Simulation summary

At the PBEsol level, Au₂CuAl (P4/mmm) shows a density of electronic states g(E) within roughly 0.2 eV on either side of the Fermi level of 0.270 states/eV per atom, an average band velocity magnitude at EF of 10.88 10⁵ m/s, a Voigt–Reuss–Hill shear modulus of 29.52 GPa, a Hill-averaged Young's modulus of 83.36 GPa, a second-order elastic constant C11 of 231.3 GPa and a second-order elastic constant C12 of 89.19 GPa.

According to N12, Zn₄SeS₂Te (Cm) has a V/N of 22 Å3/atom.

At the DD-RSH-CAM level, Be3ZnO4 (I-42m) shows a calculated minimum vertical band gap of 8.234 eV.

According to GAM, WMoRhAg (Pmmm) has a calculated energy band gap of 0.0 eV.

At the PBEsol+SOC level, CoNi₃In₄ (Im3̄m) shows a density of electronic states g(E) within roughly 0.2 eV on either side of the Fermi level of 0.638 states/eV per atom, a maximum local spin moment of 0.941 μB and a maximum magnitude of the site-projected orbital moment of 0.086 μB.

According to r²SCAN, Ta₄GeSiN₂ (P6̄m2) (cell parameters taken from V₄GeSiN₂) has a ⟨dNN⟩ of 2.181 Å and an average distance from the Ta site to its 3 nearest neighbors of 2.083 Å.

At the HSE06 level, BaCa₂Br₆ (P3̄1m) (+1.2% strain applied along the [0001] axis) shows a calculated minimum vertical band gap of 5.933 eV, an E_strain of 0.214 meV atom⁻¹ and a uniaxial stress σ (positive in tension) of 0.154 GPa.

At the HSE06 level, CsRbBi₂S₄ (C2) (shear strain of +3.6% between the [100] and [010] directions) (remark: without LO-TO splitting) shows a highest-frequency Γ mode without LO–TO splitting of 316 cm-1.

At the r2SCAN+D3(BJ) level, beta-titanium(III) bromide (under 3 GPa) shows an a-axis length of 6.272 Å, a unit-cell edge length c of 5.790 Å, a mass density of 4.842 g/cc, a ⟨dNN⟩ of 2.533 Å, a shortest Br–X distance (X in the first shell) of 2.533 Å and a longest Br–neighbour distance in the first coordination sphere of 2.533 Å. When TiBr3 (P63/mcm) at ambient pressure is measured, a = 6.595, c = 6.095 Å (powder). When TiBr3 (phase not stated) at ambient pressure is measured, the density is 4.24 g/cm³ (293 K, pycnometry).

At the r²SCAN level, Na2LaBiS4 (P2/m) (remark: doubtful) shows an electron effective mass of 0.41 m_0.

According to r2SCAN+D4, Ag₄C₂SO₅ (Pm) has an electron effective mass of 1.26 m_0.

According to r2SCAN+rVV10, Mn₃Pb (P6₃/mmc) has a heat of formation of 0.1 eV atom⁻¹.